Computed values

hexagonal C6Nb5 (P63/mcm) by DFT (PBE) => DOS within ~0.4 eV of EF 0.328 states/eV per atom
tetragonal CHf3N5Nb3 (P4mm) by rev-vdW-DF2 => DOS within ~0.4 eV of EF 0.384 states/eV per atom
monoclinic ordered W0.75Mo0.25Ge0.5Si1.5 (C2/m), -3% biaxial strain in (100), no Poisson relaxation by SCAN => DOS within ~0.4 eV of EF 0.114 states/eV per atom
orthorhombic O3RuSr (Imma) by DFT-LDA => DOS within ~0.4 eV of EF 0.640 states/eV per atom, spin polarisation near the Fermi level -15.65 %, maximum local spin moment 1.063 Bohr magnetons; vs experimental value: O3RuSr (Pnma): ordered moment 1.4 μB (for Ru, neutron powder diffraction)
orthorhombic Hf2NbO8Ti (Cmm2) by DFT (PBEsol) (remark: doubtful) => DOS within ~0.4 eV of EF 0.325 states/eV per atom, spin polarisation near the Fermi level 54.00 %
tetragonal NbO8Zr3 (I4/mmm), under 3 GPa pressure by r2SCAN meta-GGA => DOS within ~0.4 eV of EF 0.336 states/eV per atom
SbB7N8 (Cm) by WC (remark: doubtful) => DOS within ~0.4 eV of EF 0.048 states/eV per atom
monoclinic ordered Hf0.5Ti0.5VO4 (Pm), (001) biaxial strain, ε = -2% by DFT (PBEsol) => DOS within ~0.4 eV of EF 0.221 states/eV per atom, spin polarisation near the Fermi level 78.78 %, maximum local spin moment 1.028 Bohr magnetons
MnFe4Ni11 (Cm), +2.4% biaxial strain in the (010) plane, other dimensions held by DFT (PBE) => DOS within ~0.4 eV of EF 1.014 states/eV per atom, spin polarisation near the Fermi level -52.59 %, maximum local spin moment 3.216 Bohr magnetons, energy difference ΔE with respect to the unstrained lattice 15.09 meV/atom, average of the two in-plane principal stresses (tension taken as positive) 8.315 GPa
orthorhombic C8Ta7Ti (Pmmm), (001) biaxial strain, ε = +1.6% by DFT (PBE) => DOS within ~0.4 eV of EF 0.320 states/eV per atom, energy difference ΔE with respect to the unstrained lattice 11.46 meV/atom, average of the two in-plane principal stresses (tension taken as positive) 10.16 GPa
MgCd (Pmma) by DFT (PBE) => DOS within ~0.4 eV of EF 0.297 states/eV per atom
hexagonal Co6Ge6Mg (P6/mmm), +3.6% [11-20] uniaxial strain by DFT-LDA => DOS within ~0.4 eV of EF 0.641 states/eV per atom
cubic Cr4MgO8 (F-43m) by DFT (PBE) (remark: doubtful) => DOS within ~0.4 eV of EF 0.512 states/eV per atom, spin polarisation near the Fermi level 99.93 %
Ti3Rh5 (Pbam), +3.38% shear strain between [100] and [001] by r2SCAN meta-GGA => DOS within ~0.4 eV of EF 0.484 states/eV per atom, energy difference ΔE with respect to the unstrained lattice 5.250 meV/atom, stress in shear 3.432 GPa
cubic Co7Ge6Zr4 (Im-3m) by DFT (PBEsol) => DOS within ~0.4 eV of EF 0.494 states/eV per atom
monoclinic Hf2N6Ti3Zr (Cm), (001) biaxial strain, ε = +2% by DFT (PBEsol) => DOS within ~0.4 eV of EF 0.371 states/eV per atom, energy difference ΔE with respect to the unstrained lattice 12.99 meV/atom, average of the two in-plane principal stresses (tension taken as positive) 9.808 GPa